Hf4NiGe [I422]
functional: PBEsol
remark: without LO-TO splitting
highest phonon wavenumber at q = 0 (without LO–TO splitting): 238 cm^-1

2H-ZnS
functional: PBEsol+U
remark: without LO-TO splitting
highest phonon wavenumber at q = 0 (without LO–TO splitting): 336 cm^-1
measured: ZnS (F-43m): highest zone-centre phonon = 277 cm⁻¹ (Raman scattering at room temperature)

TlIrTe2 [P-3m1]
functional: SG4
remark: without LO-TO splitting
highest phonon wavenumber at q = 0 (without LO–TO splitting): 185 cm^-1

D022-Mn3Ga [I4/mmm, no. 139]
functional: MACE-MPA-0 (machine-learned potential)
remark: without LO-TO splitting
highest phonon wavenumber at q = 0 (without LO–TO splitting): 217 cm^-1